Calculated properties

With GGA-PBE, we obtain for cubic AlN (aluminum nitride) [No. 216] a total (electronic + ionic) dielectric constant of 8.4. As measured, AlN (F-43m) has a static permittivity of 8.07 (film, from the ellipsometric dielectric function).
Calculations on ScInO3 [R-3] with RPBE (remark: doubtful: it includes the strain energy of another functional's geometry) yield an enthalpy of formation of -2.35 eV atom⁻¹.
With MACE-MPA-0 (machine-learned potential), we obtain for orthorhombic ZnInAlO4 [No. 74] a volume per atom of 11.5 Å³ per atom.
With GGA-PBEsol, we obtain for the (10-10) surface plane of 4H-zinc(II) selenide (t_film = 10.3 Å) a calculated VBM–CBM gap of 1.41 eV. When bulk ZnSe (F-43m) is measured, the band gap is 2.58 eV (298 K).
Calculations on a two-dimensional (2D) nanosheet of tetragonal ordered SbOBr0.5I0.5 [No. 99] (thickness 1 layer) with PBE+D3(BJ) (remark: doubtful) yield an ionization potential (IP) of 6.32 eV.
With GGA-PBEsol, we obtain for zinc-blende Si0.5Ge0.5 a volume per atom of 21.2 Å³ per atom.
With SevenNet-l3i5+D3(BJ) (machine-learned potential), we obtain for the (11-20) surface of ZnSiN2 [R3m] (6.1 Å film) a specific surface energy of 1.56 J/m².
With PET-OMat-S (machine-learned potential), we obtain for a W_Nb center in cubic ordered Ta0.5Nb0.5Co2 [No. 216] (substitution level 1/4) a substitution energy of 0.52 eV.
Calculations on Sc substituting for Lu in LuInTa2O8 [P2] (1 in 4) with HSE06+D3(BJ) yield a calculated largest energy gap near the Fermi level of 5.337 eV and a calculated energy gap between occupied and unoccupied states of 5.337 eV.
With PET-OMat-S (machine-learned potential), we obtain for monoclinic K4ZnPAs [No. 8] a volume per atom of 36.2 Å³ per atom.
Calculations on the (11-20) surface plane of hexagonal ordered Mg0.5Zn0.5O [No. 187] (t_film = 8.8 Å) with HSE06@PBE yield an ionization potential (IP) of 6.31 eV.
With vdW-DF-C09, we obtain for a two-dimensional (2D) nanosheet of trigonal ordered InSe0.5S0.5 [No. 156] (thickness 1 layer) (remark: doubtful) an ionization potential (IP) of 6.21 eV.
With GGA-PBEsol, we obtain for triclinic ordered Zr0.5Ti0.5SiN2O [No. 1] a mean clamped-ion dielectric constant of 4.811 and a n∞ (orientational average) of 2.193.
Calculations on tetragonal K2AlF5 (potassium pentafluoroaluminate) [No. 123] with r²SCAN (remark: doubtful: it includes the strain energy of another functional's geometry) yield an enthalpy of formation of -3.50 eV atom⁻¹.
With PBE+D3(BJ), we obtain for a Vac_S^{×} center (site 1 of 4) in orthorhombic ordered W0.25Mo0.75S2 [No. 25] (24-atom cell, μi = μi(pure element)) a formation energy E_f of 3.38 eV.
With DFT-LDA, we obtain for the (11-20) surface plane of trigonal InGaAlP3 [No. 156] (t_film = 5.9 Å) a CBM depth below vacuum of 5.15 eV.